Simulation summary

strontium magnesium gold silicide (SrMgAu<sub>2</sub>Si<sub>2</sub>) in P-3m1, no. 164 by PET-OMat-S (machine-learned potential) (remark: without LO-TO splitting) → ω<sub>max</sub>(Γ) 266 1/cm
Na2TiCrS4 in P2/m by HSE06 (remark: without LO-TO splitting) → ω<sub>max</sub>(Γ) 349 1/cm
tetragonal BaO<sub>2</sub> in I4/mmm, no. 139, -3% uniaxial strain parallel to [100] by r²SCAN (remark: without LO-TO splitting) → ω<sub>max</sub>(Γ) 909 1/cm; vs measured: unstrained BaO2 (I4/mmm): highest zone-centre phonon = 843 cm⁻¹ (powder, Raman)
Cd4ZnTe5 in I-4m2 by N12 (remark: without LO-TO splitting) → ω<sub>max</sub>(Γ) 170 1/cm